First-principles data

crystal & symmetry & case & functional & remark & result & observed \\
\hline
ordered Y$_3$Sc$_{0.5}$In$_{0.5}$N$_4$ & P2/m, #10 & uniaxial strain ε = -1.6% along [100] & GW (G0W0 from PBEsol) & - & computed minimum direct band gap 1.108 eV & - \\
strontium calcium zinc phosphide SrCaZnP$_2$ & Cmc2$_1$, #36 & - & GLLB-SC & - & computed minimum direct band gap 2.089 eV & - \\
C$_4$H$_{12}$F$_4$O$_2$Se$_2$Sn$_2$ & P$\bar{1}$, #2 & uniaxial strain ε = -2.4% along [100] & rVV10 & - & computed minimum direct band gap 3.705 eV & - \\
Ba$_4$Si$_3$O$_{10}$ & I4/mmm, #139 & - & HSE06 hybrid DFT & - & computed minimum direct band gap 4.068 eV & - \\
bismuth niobium oxide Bi$_3$NbO$_7$ & C222$_1$, #20 & - & evGW0@r2SCAN & - & computed minimum direct band gap 3.121 eV & - \\
ScInAl2N4 & Cmmm & at 6 GPa & DD-r2SCANH & - & computed minimum direct band gap 4.324 eV & - \\
ZrMo2O8 & P-3m1 & +1% uniaxial strain along [11-20] & r2SCAN+rVV10 & doubtful: the cells may differ in a second way, such as a distortion that only some of them made, so their differences needn't come from the stated change & computed minimum direct band gap 3.466 eV & - \\
Mg4Sn2S3Se3 & Cm & - & HSE06 hybrid DFT & - & computed minimum direct band gap 1.538 eV; hole effective mass m$_h$* harmonically averaged over directions 0.539 m_0 & - \\
SnSSe & P6$_3$mc, #186 & +2% equibiaxial strain in (0001) & HSE06 hybrid DFT & - & computed minimum direct band gap 1.673 eV & - \\
ordered Mg$_{0.5}$Zn$_{0.5}$In$_2$Se$_4$ & R3m, #160 & - & HSE06 hybrid DFT & - & computed minimum direct band gap 0.738 eV & - \\
chalcopyrite copper gallium sulfide & - & - & SCAN0 & - & computed minimum direct band gap 3.073 eV & band gap 2.38 eV (chalcopyrite, 298 K) \\
strontium thioaluminate & I422, #97 & - & HSE12s & - & computed minimum direct band gap 5.042 eV & - \\
C$_{12}$H$_{12}$O$_4$ & C2/m, #12 & at 1.5 gigapascals & HSE06+D3(BJ) & - & computed minimum direct band gap 6.037 eV & - \\
anatase-type zirconia & I4$_1$/amd, #141 & - & DFT-LDA & - & computed minimum direct band gap 4.064 eV & ZrO2 (monoclinic, P21/c): smallest direct gap 5.3 eV (electron energy loss spectroscopy) \\
BaCu2O2 & I41/amd & - & HSE06 hybrid DFT & - & computed minimum direct band gap 2.681 eV & - \\
ordered Fr$_2$KI$_{0.5}$Cl$_{2.5}$ & P$\bar{3}$m1, #164 & at 2 gigapascals & DFT (PBEsol) & - & computed minimum direct band gap 3.395 eV & - \\
Cs3SO4H & P-43m & - & MN12-SX & - & computed minimum direct band gap 3.323 eV; hole effective mass m$_h$* harmonically averaged over directions 0.664 m_0 & - \\
trigonal Al2LuO6Y & #164 & with the lattice vectors of YLuSc2O6 & r2SCAN+rVV10 & - & computed minimum direct band gap 3.606 eV & - \\
CdHg3BeSe5 & Imm2 & - & r2SCAN meta-GGA & - & computed minimum direct band gap 0.175 eV & - \\
2H delafossite YCuO$_2$ & - & +1.2% equibiaxial strain in (10$\bar{1}$0) & GW (G0W0 from HSE06) & - & computed minimum direct band gap 4.324 eV & - \\
RuIn$_3$ intermetallic & P4$_2$/mnm, #136 & +3% (110) biaxial strain, out-of-plane dimension fixed & CAM-B3LYP & - & computed minimum direct band gap 3.163 eV & - \\
ScGeNO$_2$ & Imma, #74 & using the ScTiNO$_2$ cell parameters & HSE06 hybrid DFT & - & computed minimum direct band gap 1.998 eV; median optical transition energy E$_{med}$ 7.904 eV & - \\
ordered CdPb$_4$Se$_{1.5}$S$_{0.5}$Te$_3$ & Pm, #6 & - & SCAN0 & doubtful: the cells may differ in a second way, such as a distortion that only some of them made, so their differences needn't come from the stated change & computed minimum direct band gap 2.070 eV & - \\
AsTaO$_4$ & P$\bar{4}$m2, #115 & - & WC & - & computed minimum direct band gap 1.501 eV & - \\
Al$_5$As$_4$Bi & I$\bar{4}$, #82 & - & QSGW & - & computed minimum direct band gap 2.379 eV & - \\
ordered RuAsTe$_{0.5}$Se$_{0.5}$ & P$\bar{1}$, #2 & - & DFT (PBEsol) & - & computed minimum direct band gap 0.919 eV & - \\
calcium indium lead chloride CaIn$_2$PbCl$_6$ & R3, #146 & - & r2SCAN meta-GGA & - & computed minimum direct band gap 3.757 eV & - \\
CuAu-ordered copper indium sulfide & P$\bar{4}$m2, #115 & ε = +1% along [110], all other strain components zero & r2SCAN0 & - & computed minimum direct band gap 2.075 eV; median optical transition energy E$_{med}$ 7.027 eV & unstrained CuInS2 (I-42d): band gap 1.56 eV \\
strontium silver sulfide SrAg$_2$S$_2$ & I4/mmm, #139 & - & HSE06 hybrid DFT & - & computed minimum direct band gap 1.712 eV & - \\
Sn$_2$ZrSSe$_5$ & P3m1, #156 & - & rev-vdW-DF2 & - & computed minimum direct band gap 0.795 eV & - \\
zirconium titanium tin sulfide ZrTiSnS$_6$ & P3m1, #156 & - & rev-vdW-DF2 & - & computed minimum direct band gap 0.493 eV & - \\
Si$_2$H$_2$Cl$_4$ & P2$_1$/c, #14 & - & HISS & - & computed minimum direct band gap 6.441 eV & - \\